First-principles data

[r2SCAN+D3(BJ)] C2H12B2N2 (space group P21/c, No. 14) (remark: doubtful): c = 9.644 Å
[rev-vdW-DF2] TaW2S4Se2 (space group P3m1, No. 156) (remark: doubtful): c = 19.40 Å
[r2SCAN meta-GGA] TaRuCo2 (space group P4/mmm, No. 123), -1.2% uniaxial strain along [100]: c = 3.709 Å, theoretical density = 13.10 g/cm^3, mean nearest-neighbour distance = 2.607 Å, smallest first-neighbour distance of cobalt = 2.607 Å, longest Co bond length in the first coordination shell = 2.631 Å, average lateral strain = 0.466 %
[DFT (PBEsol)] Zr2N2O (space group I4/mmm, No. 139), +2% biaxial strain in the (100) plane: c = 11.24 Å, theoretical density = 4.232 g/cm^3, mean nearest-neighbour distance = 2.044 Å, smallest first-neighbour distance of nitrogen = 2.141 Å, longest N bond length in the first coordination shell = 2.173 Å, relative change in the (100) interplanar spacing = -2.736 %
[r2SCAN meta-GGA] Ba3CaSn2O9 (space group P-3m1), -2% biaxial strain in the (10-10) plane: c = 7.273 Å, theoretical density = 6.166 g/cm^3, mean nearest-neighbour distance = 2.225 Å, smallest first-neighbour distance of barium = 2.919 Å, longest Ba bond length in the first coordination shell = 3.070 Å, relative change in the (10-10) interplanar spacing = 2.028 %
[DFT (PBEsol)] AlB2-type CrB2 (space group P6/mmm), +1.5% biaxial strain in the (0001) plane (remark: doubtful): c = 2.853 Å; vs experiment: unstrained CrB2 (C32, P6/mmm): c = 3.07 Å
[r2SCAN meta-GGA] TiMnAu6 (space group P4/mmm, No. 123) (remark: doubtful): c = 8.343 Å
[r2SCAN meta-GGA] kesterite Cu2ZnGeS4 (space group I-4, No. 82), -2% uniaxial strain along [110]: c = 10.65 Å, theoretical density = 4.446 g/cm^3, mean nearest-neighbour distance = 2.266 Å, smallest first-neighbour distance of copper = 2.276 Å, longest Cu bond length in the first coordination shell = 2.298 Å, average lateral strain = 0.592 %; vs experiment: unstrained Cu2ZnGeS4 (I-4): a = 5.342, c = 10.51 Å (X-ray diffraction); unstrained Cu2ZnGeS4 (orthorhombic wurtz-stannite, Pmn21): density 4.37 g/cm³ (observed)
[r2SCAN+rVV10] ordered SnSe0.5Te0.5 (space group Pmn21, No. 31) (remark: doubtful: two programs disagree under rev-vdW-DF2): c = 4.728 Å
[DFT (PBEsol)] Na2ScInCl6 (space group R3, No. 146), +2.25% uniaxial strain along [1-100]: c = 36.19 Å, theoretical density = 2.621 g/cm^3, mean nearest-neighbour distance = 2.596 Å, smallest first-neighbour distance of sodium = 2.706 Å, longest Na bond length in the first coordination shell = 3.018 Å, average lateral strain = -0.917 %
[r2SCAN meta-GGA] ZrTa2C3 (space group I4/mmm, No. 139), -2.4% uniaxial strain along [100]: c = 13.64 Å, theoretical density = 11.72 g/cm^3, mean nearest-neighbour distance = 2.236 Å, smallest first-neighbour distance of tantalum = 2.226 Å, longest Ta bond length in the first coordination shell = 2.272 Å, average lateral strain = 0.561 %
[r2SCAN meta-GGA] Hf3Ni3Ge2Si (space group P-62m), +2.4% biaxial strain in the (10-10) plane: c = 3.867 Å, theoretical density = 10.73 g/cm^3, mean nearest-neighbour distance = 2.520 Å, smallest first-neighbour distance of nickel = 2.430 Å, longest Ni bond length in the first coordination shell = 3.074 Å, relative change in the (10-10) interplanar spacing = -2.342 %
[r2SCAN meta-GGA] Au3Mg4 (space group I4/mmm, No. 139) (remark: doubtful): c = 20.72 Å
[HSE06 hybrid DFT] ScInS2 (space group P63/mmc, No. 194), -1% biaxial strain in the (10-10) plane: c = 14.79 Å, theoretical density = 4.172 g/cm^3, mean nearest-neighbour distance = 2.715 Å, smallest first-neighbour distance of indium = 3.123 Å, longest In bond length in the first coordination shell = 3.143 Å, relative change in the (10-10) interplanar spacing = 0.596 %
[r2SCAN meta-GGA] TiPdNiAl (space group P-6m2, No. 187), -1% biaxial strain in the (10-10) plane: c = 7.895 Å, theoretical density = 6.966 g/cm^3, mean nearest-neighbour distance = 2.496 Å, smallest first-neighbour distance of titanium = 2.618 Å, longest Ti bond length in the first coordination shell = 2.971 Å, relative change in the (10-10) interplanar spacing = 0.894 %
[HSE06 hybrid DFT] Ba2LaRuO6 (space group R-3), -0.8% uniaxial strain along [1-100]: c = 14.72 Å, theoretical density = 6.540 g/cm^3, mean nearest-neighbour distance = 2.149 Å, smallest first-neighbour distance of oxygen = 1.950 Å, longest O bond length in the first coordination shell = 1.950 Å, average lateral strain = 0.377 %